DFT results

Calculations on ScTa(PO4)2(SO4) [Cc] with HSE06 yield a calculated minimum direct band gap of 4.93 eV and a calculated band-gap energy (incl. SOC) of 4.88 eV. With r2SCAN, we obtain for Fe4CoZnO8 [R3m, rhombohedral] an atomic volume of 11 Å³ per atom. Calculations on HfBi2 [Pnnm] with r2SCAN yield a magnetic moment of 0.0 μB/atom. With r2SCAN, we obtain for Ce3O2Se3 [I4/mmm, tetragonal] an E_f of -2.8 eV atom⁻¹. Calculations on Bi3TeO9B [P63, hexagonal] with a fit to the RPA's screening (on r²SCAN's bands) yield an inverse screening length of 1.33 Å⁻¹. With a hybrid's calculation of manganese's light (HSE06 ΔSCF on r²SCAN+U's structure, scaled to measurement), we obtain for Al3Ca3SbSi2O14 [P321, trigonal] a Mn²⁺ photoluminescence (PL) energy of 1.998 eV. With r2SCAN, we obtain for PdSnSe2 [Pmn21] an atomic volume of 22 Å³ per atom. Calculations on ZrSi26C27 [F-43m, cubic] with r²SCANh yield a magnetic moment of 0.0 μB/atom. With r2SCAN, we obtain for Pd5CuSe8 [F-43m, cubic] a bulk modulus of 92 GPa. With r²SCAN+U, we obtain for Cr7MnSr16Sb8O48 [I4/m, tetragonal] an atomic volume of 12 Å³ per atom. Calculations on Nb7TaSr16O24N8 [Amm2, orthorhombic] with r2SCAN yield an atomic volume of 15 Å³ per atom. Calculations on TaYGe [P4/nmm, tetragonal] with r2SCAN yield a modulus of elasticity in shear of 62 GPa and an E of 158 GPa. Calculations on the point defect v_Si[0] in Sr2SiS4 [P21/m, monoclinic] with r²SCAN+rVV10 yield a vacancy-induced Δμ_tot of 0.00 μB. With HSE06, we obtain for PtGeTe [P213] a calculated minimum direct band gap of 0.87 eV and a calculated band-gap energy (incl. SOC) of 0.51 eV. With r²SCAN+rVV10, we obtain for the (100) surface of Rb2V3O8 [P4bm] (remark: a learned potential puts a cut that couldn't be used 0.17 J/m² lower) an E_vac − E_CBM (semilocal DFT) of 3.43 eV and an ionisation potential from a semi-local functional of 4.66 eV. With the study of a defect in HSE06 (with r²SCAN+rVV10's lattice and size correction), we obtain for the point defect Nb_In in GaInAsP [R3m, rhombohedral] a HSE06 donor ionization energy of 0.31 eV and a HSE06 ionization energy of the deepest defect level, measured from the nearer band edge of 0.31 eV.